Crystal  Space group  System  Method  Volume per atom [Å3/atom]  measured
hexagonal MoReS2Se2  P-6m2, hexagonal  uniaxially strained by +1.5% along [11-20]  optB88-vdW  19.5  -
cubic BaTiO3  -  -  DFT-PBEsol  12.6  volume 13.61 Å³/atom (diffraction)
monoclinic CsSc3Au2Te6  C2/m, monoclinic  -  SevenNet-0 (machine-learned potential)  31.4  -
cubic AuGe2  Fm-3m, cubic  -  DFT-PBEsol  20.0  -
monoclinic Ti2WSi2Ge4  C2, monoclinic  uniaxially strained by +0.8% along [010]  DFT-r2SCAN  15.0  -
rhombohedral BiSb3Se3Te3  R3m, rhombohedral  under biaxial strain of -2.25% in the (001) plane  rev-vdW-DF2  29.7  -
orthorhombic Mg4Ni6O13  Fmm2, orthorhombic  -  PBE+U  13.4  -
cubic double perovskite Sr2ZnWO6  -  -  PET-OMat-S+D3(BJ) (machine-learned potential)  12.9  volume 12.59 Å³/atom (diffraction)